DFT results

We ran DFT (PBEsol) on the neutral Ni vacancy (next to 2 Ag and 10 Ni) in Ni7Ag (No. 225) (32-atom host supercell) and found that its D(E) averaged from about 0.4 eV below to about 0.4 eV above EF is 1.541 states/eV per atom, its spin polarization P close to the Fermi level is -58.22 %, its net spin magnetic moment per cell is 14.87 Bohr magnetons and its maximum atom-resolved spin moment is 0.630 Bohr magnetons.
We ran PET-OMAD-S (machine-learned potential) on In2SbAs (P-4m2) and found that its volume is 31.4 Å3/atom.
We ran PBE+D3(BJ) on the Si3C(11-20) surface (No. 156) (3.4 Å thick) and found that its CBM depth below vacuum is 4.57 eV.
When an atomically thin sheet of 3R-WS2 (No. 160) (1L) is calculated with LDA+SOC, the calculated band gap Eg is 1.59 eV. Experimentally, WS2 (R3m) has a band gap of 2.38 eV (nanostructure, 1 layer, 295 K, scanning tunnelling spectroscopy).